Calculated properties

Calculations on trigonal Zr2N2Se (space group P-3m1, trigonal) with r2SCAN yield an E_form of -1.88 eV per atom. With r2SCAN, averaged at 300 K, we obtain for tetragonal LuAgS2 (space group I4_1md, tetragonal) an avg. mh* of 0.61 m₀. With HSE06, we obtain for trigonal La4O5Te (space group P-3m1, trigonal) an E_form of -3.28 eV per atom. Calculations on triclinic HgHCO3 (space group P-1, triclinic) with HSE06+D3 yield an atomic volume of 13.9 Å^3/atom. With r2SCAN+rVV10, we obtain for tetragonal MgKP (space group P4/nmm, tetragonal) a Fröhlich polaron mass for electrons of 0.277 m₀, a Fröhlich αe of 0.86, a large-polaron binding energy Ep (electrons) of 30.0 meV, a Fröhlich coupling constant for holes of 2.01, a large hole polaron binding energy of 70.2 meV and a mode-averaged longitudinal polar-optical phonon energy of 35 meV. Calculations on wurtz-stannite MgCu2SiS4 with r2SCAN yield an atomic volume of 18.6 Å^3/atom. When it is measured, the volume is 18.83 Å³/atom (293 K, diffraction). Calculations on trigonal PtK3C2 (space group P-31m, trigonal) with r2SCAN yield a total magnetic moment per atom of 0.00 μ_B/atom. Calculations on hexagonal Sn6Rh4Ba (space group P-6m2, hexagonal) with r2SCAN yield a flat-surface solar absorptance of 42 %, a quasi-static Q_LSPR (−ε1/ε2) at 633 nm of 0.03, a R(633 nm) of 50 %, a visible light transmission (VLT) at 10 nm film thickness of 31 %, a polarization-dependent reflectance difference (633 nm) of 5 points and an average interband ε2 from 800 to 2500 nm of 45.3. Calculations on ScF3 (space group P6/mmm) with r2SCAN yield a D_calc of 2.37 g/cm³, a signed distance to the hull of all other phases (positive above) of 9 meV/atom and a crystal binding energy relative to isolated atoms of 5.91 eV per atom. Experiment gives ScF3 (Pm-3m) a cohesive energy of 5.86 eV per atom (heats of formation). Experiment gives ScF3 (rhombohedral) a density of 2.5 g/cm³. With HSE06, we obtain for tetragonal AlCuLi2Sb2 (space group P-4m2, tetragonal) a total magnetic moment per atom of 0.00 μ_B/atom. Calculations on Li2MgTiO4 (space group C2) with r2SCAN yield an atomic volume of 8.9 Å^3/atom. With r2SCAN+rVV10, we obtain for TiGa2 (space group I41/amd) a flat-surface solar absorptance of 44 %, a quasi-static Q_LSPR (−ε1/ε2) at 555 nm of 0.00, a R(555 nm) of 52 %, a visible light transmission (VLT) at 10 nm film thickness of 22 %, a polarization-dependent reflectance difference (555 nm) of 1 points and an Ep,mid/Ep,max of the three principal plasma energies of 1. Calculations on 1T-VS2 with r2SCAN (remark: the magnetic order is undecided) yield a total magnetic moment per atom of 0.33 μ_B/atom. With r2SCAN, we obtain for hexagonal Pd9SrSb2P3 (space group P6_3/mmc, hexagonal) a wavenumber of the softest optical phonon of 36 cm^-1, an ω_max(Γ) without LO-TO splitting of 428 cm^-1 and an in-phase vibration frequency of Sr and its periodic replicas of 43 cm^-1. With r2SCAN, we obtain for monoclinic PdNiCaBa2 (space group C2/m, monoclinic) a maximum on-site magnetic moment of 0.08 μB, a saturation magnetization of 0.01 T and an absolute spin polarisation at the Fermi level of 8 %. With r2SCAN, we obtain for rhombohedral VLiO3 (space group R3c, rhombohedral) an E_form of -2.50 eV per atom.